At the r2SCAN level, MgPtAl (P4/nmm, #129) shows a total solar absorptance of a smooth, flat surface of 24 %, a −ε_1/ε_2 at 800 nm of 1.32, a reflectance R at λ = 800 nm of 82 %, a visible light transmission (VLT) at 10 nm film thickness of 31 %, a polarization-dependent reflectance difference (800 nm) of 2 points and a principal plasma energy ratio ħω_p,mid/ħω_p,max of 1.
At the r2SCAN level, LiNi2Al4 (R-3m) shows a resistivity ρ at 300 K of 6.0 μΩ-cm.
At the r2SCAN+rVV10 level, K₂NaInP₂ (Ibam, #72) shows a mean atomic volume of 26.9 Å^3/atom. When it is measured, the volume is 27.34 Å³/atom (diffraction).
At the r2SCAN level, ThSi (Pnma, #62) shows a mean atomic volume of 24.4 Å^3/atom. Experimentally, ThSi (Pnma) has a volume of 24.08 Å³/atom (diffraction).
According to HSE06, Cs2TlAlF6 (Fm-3m) has a computed E_gap of 6.78 eV.
According to r2SCAN, ZnIn₂SiP₄ (I-42m, #121) has an enthalpy of formation of -0.36 eV atom⁻¹.
At the r2SCAN level, BaSrPt₂C₆ (P6mm, #183) shows an electrical resistivity of a square nanowire 8 nm wide at 300 K (r2SCAN) of 15.3 μΩ-cm.
According to HSE06, K₂BrClF₂ (C2/m, #12) has a computed E_gap of 4.22 eV.
According to HSE06, Ca₃Mg₃Ge₂S₈ (R3m, #160) has a computed E_g (direct) of 1.23 eV, a volumetric mass density of 3.01 g cm⁻³ and an E_hull (compound itself excluded from the hull) of 67 meV/atom.
According to r2SCAN, Li₄Mg₂ON₂ (P-3m1, #164) has a volumetric mass density of 2.27 g cm⁻³, an E_hull (compound itself excluded from the hull) of 40 meV/atom and an E_coh of 3.60 eV atom⁻¹.
At the r2SCAN+rVV10 level, Lu₂BiCl₂ (P-3m1, #164) shows a width of the spectral range with hyperbolic behavior of 0.68 eV, a chroma C* of 1, a CIELAB lightness of 55, an a* (redness/greenness) of 1, a b* component in CIE L*a*b* color space of 1 and a smallest eigenvalue of the plasma frequency tensor of 0.90 eV.
According to PBEsol, BaCu₂Zn (R-3m, #166) (wavelength: 555, thickness: 10) has a b* component in CIE L*a*b* color space of 5, a chroma C* of 6, a total solar absorptance of a smooth, flat surface of 36 %, a visible light transmission (VLT) at 10 nm film thickness of 40 %, a width of the spectral range with hyperbolic behavior of 0.00 eV and a polarization-dependent reflectance difference (555 nm) of 23 points.
According to HSE06, Hf₂O₂(CO₃)F₂ (Amm2, #38) has an enthalpy of formation of -2.92 eV atom⁻¹.
At the an independent-particle absorption spectrum (r2SCAN, shifted to HSE06's gap) level, B₈S₁₅ (Cm, #8) shows a birefringence value (Δn) at λ = 589 nm of 0.527, an index of refraction at 589 nm of 1.88 and a computed absorption onset offset E_onset − E_g of 0.09 eV.
At the r2SCAN level, Li₂CuNbSe₄ (P-42m, #111) shows a computed E_gap of 1.89 eV.
At the r2SCAN+D4 level, LiI₃ (R32, #155) shows a minimum splitting between the top two valence bands near the VBM of 0.00 eV, a lowest hole effective mass in any crystal direction of 0.91 m0, a highest hole effective mass in any crystal direction of 2.77 m0, a splitting between the top two valence bands at the VBM of 0.11 eV and a limited electron density-of-states effective mass of 2.06 m0.
According to HSE06, LiWN₂H₃ (P-6m2, #187) has a computed E_gap of 2.52 eV.
According to r2SCAN, from the optical spectrum, Na8Pd3As (R-3m) has a free-carrier plasma frequency ω_p of 3.17 eV.
According to r2SCAN, MgZrN2 (R-3m) has a volumetric mass density of 5.20 g cm⁻³, an E_hull (compound itself excluded from the hull) of 11 meV/atom and an E_coh of 5.84 eV atom⁻¹.
At the r2SCAN level, NaAlSi3O8 (P-1) shows a computed E_gap of 5.72 eV.
According to r2SCAN, SrAg₂In (Pmma, #51) has an enthalpy of formation of -0.33 eV atom⁻¹.
According to r2SCAN, K₂PdTe₂ (Immm, #71) has a high-frequency dielectric constant of 7.06.
According to r2SCAN, LuAgBe₃S₅ (R3m, #160) has a magnetic moment of 0.00 μB/atom.
At the r2SCAN+D4 level, AgNOF₆ (R3, #146) shows a mean atomic volume of 12.9 Å^3/atom.
According to r2SCAN+rVV10, Ti₃TaC₂N₂ (R-3m, #166) has a mean atomic volume of 10.0 Å^3/atom.
According to PBEsol with the coupling to phonons, ThAu2Pb (Fm-3m) has an electronic heat capacity coefficient γ_el of 4.36 mJ/(mol K²).
According to anisotropic Eliashberg theory in PBEsol, BaZn (Pm-3m, #221) has a critical temperature within the anisotropic Migdal–Eliashberg formalism of 0.9 K.
At the r2SCAN+rVV10 level, orthorhombic CoTe2 (Pnnm) shows a largest atomic magnetic moment of 1.15 Bohr magnetons, a magnetisation μ_0M of 0.18 T, an absolute value of the spin polarization at E_F of 100 % and an energetic preference for ferromagnetism over the lowest-lying alternative ordering of 73 meV per magnetic atom.
According to r2SCAN, of the electrons alone, at long wavelengths, Na₃Li(SO₄)₂ (P-3m1, #164) has a birefringence δ of 0.008 and a refractive index of 1.533.
According to r2SCAN+rVV10, CdGa₂S₄ (P-3m1, #164) has a magnetic moment of 0.00 μB/atom.
According to PBE, BiCuTe₃ (R3m, #160) has a mean atomic volume of 31.1 Å^3/atom.
At the r2SCAN level, LiIrB (Fddd, #70) shows a redness minus yellowness (a* − b*) of 1.